Computed values

Calculations on monoclinic K2GeBr3Cl2I (Cm, No. 8) with DFT (PBEsol) yield a calculated lowest direct bandgap of 0.919 eV. With DFT (PBEsol), we obtain for tetragonal CrRh4 (I4/m, No. 87) (ε_biax = -3% in the (001) plane, all other strains zero) a magnetization M of 0.10 μB per atom. Calculations on cubic Rb2PdH6 (Fm-3m, No. 225) (+1% (001) biaxial strain) with hybrid DFT (HSE06) yield a calculated band gap Eg of 4.53 eV. In the lab, unstrained TiAg (P4/mmm) shows a volume of 17.17 Å³/atom (diffraction). Calculations on gamma-CuTi-type TiAg (uniaxially strained by +0.8% along [110]) with PET-OMAD-S (machine-learned potential) yield a volume per atom of 16.5 A^3/atom. With hybrid DFT (HSE06), we obtain for trigonal Hf2TaWS8 (P3m1, No. 156) a calculated band gap Eg of 0.00 eV. Calculations on orthorhombic Fe3PtPd2Ni2 (Amm2, No. 38) with EAM (force field) yield a lowest zone-centre optic mode frequency (negative when imaginary) of 73.35 cm-1. Calculations on tetragonal Hf4MnGa (P4/mcc, No. 124) with SevenNet-0 (machine-learned potential) yield a bulk modulus B0 of 116 GPa. With r2SCAN+rVV10, we obtain for monoclinic Al2B4SbPAs4 (Cm, No. 8) (remark: doubtful) a me* of 0.32 mₑ. Calculations on tetragonal Sr2RuMnO6 (P4/mcc, No. 124) with DFT (r2SCAN) (remark: doubtful) yield a near-Fermi-level density of states (DOS, window half-width ≈ 0.4 eV) of 0.232 states/eV per atom and an electron spin polarization in an energy window around EF of -29.82 %. With DFT (PBEsol), we obtain for Sm2ZnSi (P4/mmm) a ρ_calc of 7.169 g/cm3, a mean nearest-neighbour (NN) spacing of 3.096 angstrom, an a-axis length of 4.991 angstrom, a unit-cell edge length c of 3.666 angstrom and a ⟨dNN⟩ (Sm site, 14-fold coordination) of 3.301 angstrom. With DFT (r2SCAN), we obtain for trigonal Fe3Co2 (P-3m1, No. 164) (-3% (0001) biaxial strain) a magnetization M of 2.36 μB per atom. Calculations on triclinic Mg4SiGe3P2As6 (P1, No. 1) (uniaxially strained by -1.5% along [001]) with DFT (r2SCAN) yield a d_max from As to its first coordination shell of 2.621 angstrom and a mean lateral strain ε_lat of 0.499 %. With GW (G0W0 from r2SCAN), we obtain for orthorhombic MgGa2SiAs4 (Aem2, No. 39) a calculated band gap Eg of 1.18 eV. Calculations on orthorhombic Ca3YNP2 (Immm, No. 71) with DFT (PBEsol) yield an a-axis length of 4.520 angstrom, a unit cell dimension b of 4.564 angstrom, a unit-cell edge length c of 14.70 angstrom, a ρ_calc of 3.121 g/cm3 and a mean nearest-neighbour (NN) spacing of 2.511 angstrom. With DFT (r2SCAN), we obtain for orthorhombic Ta2MoO8 (Cmm2, No. 35) ([010]–[001] shear strain: +6.75%) (remark: doubtful: the cells may differ in a second way, such as a distortion that only some of them made, so their differences needn't come from the stated change) a calculated band gap Eg of 1.53 eV. In the lab, Se (R-3) at ambient pressure shows a volume of 27.51 Å³/atom (diffraction). With HSE06+D3, we obtain for rhombohedral Se (elemental selenium) (R-3, No. 148) (at 1.5 GPa) a volume per atom of 25.9 A^3/atom. Measurements on CaIrSn2 (Cmcm) find a = 4.295, b = 10.795, c = 7.586 Å (X-ray diffraction, on the paper's own axes). Calculations on CaIrSn2 (Cmcm) with DFT (r2SCAN) yield an a-axis length of 4.318 angstrom, a unit cell dimension b of 10.88 angstrom, a unit-cell edge length c of 7.602 angstrom, a ρ_calc of 8.739 g/cm3 and a mean nearest-neighbour (NN) spacing of 2.813 angstrom. With SOGGA11, we obtain for monoclinic Hf3N4 (trihafnium tetranitride) (C2/m, No. 12) an E_f of -1.71 eV/atom. Calculations on tetragonal CrZn (P4/nmm, No. 129) (90° magnetic spiral) with DFT (PBEsol) yield an a-axis length of 2.924 angstrom, a unit-cell edge length c of 5.843 angstrom, a ρ_calc of 7.803 g/cm3 and a mean nearest-neighbour (NN) spacing of 2.437 angstrom. Calculations on orthorhombic iron disilicide (at 6 GPa) with hybrid DFT (HSE06) yield a d_max from Fe to its first coordination shell of 2.389 angstrom and a ΔV/V of -2.731 %. Calculations on Sc5Co (C2/m) (+0.5% biaxial strain in the (001) plane) with PET-OMat-S (machine-learned potential) yield a volume per atom of 21.7 A^3/atom. With DFT (r2SCAN), we obtain for orthorhombic Co7LiCu4 (Pmm2, No. 25) a near-Fermi-level density of states (DOS, window half-width ≈ 0.4 eV) of 0.693 states/eV per atom, an electron spin polarization in an energy window around EF of -61.15 % and a maximum atom-resolved spin moment of 1.840 μB. With GW (G0W0 from r2SCAN), we obtain for orthorhombic CsAgZnSe2 (Cmme, No. 67) a calculated band gap Eg of 3.18 eV. Measurements on unstrained SnTe (Fm-3m) find a band gap of 0.18 eV. With hybrid DFT (HSE06), we obtain for SnTe (Pnma) (+1.8% shear strain between [010] and [001]) a calculated band gap Eg of 0.51 eV. As measured, unstrained C8H20Cu2I2N4S4 (P-1) has a volume of 12.75 Å³/atom (296 K, diffraction). Calculations on triclinic C8H20Cu2I2N4S4 (P-1, No. 2) (-0.75% (010) biaxial strain) with PET-OMAD-S+D3(BJ) (machine-learned potential) yield a volume per atom of 11.1 A^3/atom. With MVS, we obtain for monoclinic Ti3Se5 (C2/c, No. 15) (remark: doubtful: the average over energy may be far from the value at the Fermi level itself, and can even change the other way) a near-Fermi-level density of states (DOS, window half-width ≈ 0.4 eV) of 0.688 states/eV per atom. Calculations on monoclinic Ba4Sn2Bi5 (P2/m, No. 10) with AM05 (remark: doubtful: it includes the strain energy of another functional's geometry) yield an E_f of -0.74 eV/atom. Experimentally, unstrained MgC2 (tetragonal, P42/mnm) has a = 3.92, c = 5.02 Å and a density of 2.07 g/cm³. Calculations on tetragonal MgC2 (magnesium dicarbide) (P42/mnm, No. 136) (+0.8% (001) biaxial strain) with hybrid DFT (HSE06) yield an a-axis length of 3.957 angstrom, a unit-cell edge length c of 4.915 angstrom, a ρ_calc of 2.086 g/cm3, a mean nearest-neighbour (NN) spacing of 1.555 angstrom, a shortest Mg nearest-neighbour distance of 2.175 angstrom and a d_max from Mg to its first coordination shell of 2.175 angstrom. With mBEEF, we obtain for tetragonal Mg5PrLu2 (I4/mmm, No. 139) a maximum atom-resolved spin moment of 2.316 μB. Calculations on monoclinic Bi2AsSe2 (C2/m, No. 12) with r2SCAN+D3(BJ) yield a calculated lowest direct bandgap of 0.391 eV. In the lab, VO2 (phase not stated) shows a band gap of 0.67 eV (semiconducting state, below transition). Calculations on rutile VO2 (P42/mnm) with optB86b-vdW yield a calculated band gap Eg of 0.00 eV. Calculations on ZnCu7 (Fm-3m) with DFT (PBEsol) yield a Poisson's ratio from the Hill-averaged bulk and shear moduli of 0.375, a longitudinal acoustic velocity (polycrystalline average) of 4.842 km/s, a shear sound speed (polycrystalline) of 2.167 km/s and a θD from elastic constants of 321.7 K.